formula, symmetry, system, method, remark, result, observed
ordered Sn0.25Si0.25Ge0.5, P3m1, "neutral Si_i, pure-element reservoirs, 36-atom supercell", PET-OMat-S (machine-learned potential), -, defect formation enthalpy ΔHf 2.1 eV, -
Al3InSb3As, R3m, -, r2SCAN, doubtful: it includes the strain energy of another functional's geometry, "E_mix (ref. In4Sb3As and Al4Sb3As, both P-43m) 7.429 meV per atom", -
intermetallic Co3Ag3Sn2, Pmm2, -, PBEsol, -, magnetization M 0.5 μ_B/atom, -
intermetallic Au3Cu, P4/mmm, "Fe_Cu, 1/8 substitution", PBEsol, -, DOS within ~0.4 eV of EF 0.370 states/eV per atom; degree of spin polarisation around EF -22.65 %; net spin magnetic moment per cell 3.277 μB; largest atomic spin magnetic moment 3.062 μB, -
SiCO4, -, "(010)-oriented slab, thickness ≈ 8 Å, indices referred to the ordered cell", PBE, -, a-axis lattice constant 4.500 Å; b 7.488 Å; average nearest-neighbor distance ⟨dNN⟩ 1.413 Å; z_max − z_min of the atomic positions 7.226 Å, -
ordered AlP0.25Sb0.5As0.25, Cm, -, LDA, -, directionally averaged hole effective mass (harmonic mean) 0.200 m_0, -
ordered In0.5Ga0.5P, P3m1, "(11-20) face, 6.0 Å thick film", GLLB-SC, -, calculated band gap 2.1 eV, "bulk In0.5Ga0.5P (alloy, F-43m): band gap 1.9 eV (295 K)"
Nb2AlC MAX phase, -, "neutral V_C, pure-element reservoirs, 32-atom supercell", PBE, -, defect formation enthalpy ΔHf 2.5 eV, -
ordered Zn0.5Hg0.5S0.5Te0.5, P3m1, "neutral V_Te, pure-element reservoirs, 36-atom supercell", PBEsol, doubtful: it includes the strain energy of another functional's geometry, defect formation enthalpy ΔHf 2.0 eV, -
Bi2SbAsSeTe5, Pm, "nanosheet, number of layers: 2", PBE+D3(BJ), -, cleaving energy 0.5 J/m², -
intermetallic TiCo, P4/mmm, -, RPBE, -, volume 14 Å³/atom, -
thallium lead tin telluride Tl2PbSnTe4, C2/m, "(100) face, 14.8 Å thick film", LDA, -, DOS within ~0.2 eV of EF 0.365 states/eV per atom, -
CdGeP2, R3m, "Al_Ge, 1/7 substitution", LDA, doubtful: it includes the strain energy of another functional's geometry, energy of substitution -1.1 eV, -
ordered Mo0.5W0.5S2, C2/m, "nanosheet, number of layers: 3", PET-MAD-S 1.6+D3(BJ) (machine-learned potential), -, cleaving energy 0.5 J/m², -
Si2N2O, Cmc21, "(110) surface, 9.4 Å film", PBE, -, E_vac − E_CBM 2.9 eV, -
ordered LiZnP0.5As0.5, R3m, "(11-20) face, 6.2 Å thick film", r2SCAN, -, calculated min. direct gap 1.447 eV, -